Zr3CN2 in #189; hybrid DFT (HSE06); mean density of states in a window of roughly ±0.2 eV centred on E_F: 0.326 states/eV per atom
ZrHfGe2O8 in #119, (100)-plane biaxial strain: -1.5%; DFT (r2SCAN) (remark: without LO-TO splitting); maximum zone-center phonon frequency (no LO-TO splitting): 948 1/cm
AlGaP2 in #115; DFT (r2SCAN); volume per atom: 20.4 A^3/atom
thallium niobate (TlNbO3) in #160; hybrid DFT (HSE06); calculated energy band gap: 2.36 eV
Ba2Y2O5 in C2/m; BEEF-vdW; volume per atom: 17.9 A^3/atom
BiCaSe3 in #12; hybrid DFT (HSE06); minimum optical phonon frequency ω_min at the Γ point (imaginary modes negative): -30.55 1/cm
Hg2ZnAu6Pt3 in #35, (100)-plane biaxial strain: +2%; PET-OMat-S (machine-learned potential); minimum optical phonon frequency ω_min at the Γ point (imaginary modes negative): 31.95 1/cm
PbAgO2 in P4/mmm; DFT (r2SCAN); K_0: 110 GPa
CuRh5 in #123, P = 4 GPa; MACE-MPA-0 (machine-learned potential); minimum optical phonon frequency ω_min at the Γ point (imaginary modes negative): 91.41 1/cm
tantalum pentoxide (Ta2O5) in #59, uniaxial [001] strain of -1%; PET-MAD-S 1.6 (machine-learned potential); volume per atom: 13.7 A^3/atom; vs measured: unstrained Ta2O5 (Pmmm): volume 12.73 Å³/atom (diffraction)
Cd2ZnMgTeSe3 in #8; DFT (PBEsol); formation energy per atom: -0.65 eV atom⁻¹
Ag3Ge in #221; hybrid DFT (HSE06); volume per atom: 17.7 A^3/atom
InBa2O4 in #139; DFT (PBEsol); volume per atom: 16.6 A^3/atom
TaCuGeSi in P4/nmm; hybrid DFT (HSE06); calculated energy band gap: 0.00 eV
Hg4SSe2Te in #123; BLYP; mean density of states in a window of roughly ±0.2 eV centred on E_F: 0.643 states/eV per atom
Sn4NiCo2 in #166; hybrid DFT (HSE06); calculated energy band gap: 0.00 eV
Al3Ga2P3As2 in #44; MGGAC; calculated energy band gap: 2.24 eV
Ba3MgTe4 in Pm-3m; DFT (r2SCAN); theoretical density: 4.829 g cm⁻³; mean nearest-neighbor separation: 3.439 Å; unit-cell edge length a: 6.879 Å; average distance from Ba to its 6 nearest neighbors: 3.439 Å; average distance from Mg to its 6 nearest neighbors: 3.439 Å
GaS in Pnnm, -1% uniaxial strain along [100]; hybrid DFT (HSE06); calculated E_g (direct): 2.949 eV; vs measured: unstrained GaS (P63/mmc): smallest direct gap 2.83 eV (single crystal, 298 K, E0 reflection peak at zone centre, possibly excitonic, same for both polarizations)
LuIr4Au in F-43m, on the lattice of LuNi4Au; optB86b-vdW+SOC; mean density of states in a window of roughly ±0.2 eV centred on E_F: 0.795 states/eV per atom
GaB3N3As in #160; DFT (PBEsol); formation energy per atom: -0.32 eV atom⁻¹
AuLiH2 in #166, uniaxially strained by -3% along [11-20], zero transverse strain; PBEsol+D3; minimum optical phonon frequency ω_min at the Γ point (imaginary modes negative): 266.1 1/cm
NaCl-type thallium bromide; DFT (r2SCAN) (remark: without LO-TO splitting); maximum zone-center phonon frequency (no LO-TO splitting): 56 1/cm; vs measured: TlBr (Pm-3m): zone-centre TO phonon 43 cm⁻¹ (infrared reflectivity oscillator fit)
zinc molybdate (ZnMoO4) in #14; DFT (r2SCAN); calculated E_g (direct): 4.618 eV; vs measured: ZnMoO4 (wolframite, P2/c): band gap 3.22 eV
HfAg2Cl6 in #148; DFT (PBEsol); ε(0): 10.9
Ca2SCl2 in P-3m1; optB88-vdW; C13: 19.28 GPa; C33: 34.05 GPa; C44: 14.80 GPa; ν_H: 0.260
Zn2SeTe in Pmc21; DFT (PBEsol) (remark: doubtful); average ε_∞: 8.130; directionally averaged lattice thermal conductivity κ_L at 300 K: 10.25 W/mK; directionally averaged lattice thermal conductivity at 300 K without isotope scattering: 10.63 W/mK; polarization-averaged long-wavelength refractive index: 2.851
tungsten(III) oxide (W2O3) in #194; HSE06+D3(BJ) (remark: without LO-TO splitting); maximum zone-center phonon frequency (no LO-TO splitting): 730 1/cm
fluorite-type barium fluoride, initial symmetry C2/m; AFQMC; cohesive energy (E_coh): 5.363 eV atom⁻¹; vs measured: cohesive energy 1533 kJ/mol (atomization energy of the solid, per formula unit)
PdSr3Ba2 in #71, (001)-plane biaxial strain: -2.4%, cell clamped out of plane; DFT (PBEsol); mean density of states in a window of roughly ±0.2 eV centred on E_F: 0.946 states/eV per atom; E(ε) − E(0): 6.620 meV/atom; mean in-plane stress σ_∥ (positive = tensile): -0.997 GPa
NbCo2Si2 in #139; DFT (LDA); minimum optical phonon frequency ω_min at the Γ point (imaginary modes negative): 154.6 1/cm
TaRu5Si4 in P4/mmm; DFT (r2SCAN); unit-cell edge length a: 2.912 Å; lattice parameter c: 15.31 Å; theoretical density: 10.21 g cm⁻³; mean nearest-neighbor separation: 2.515 Å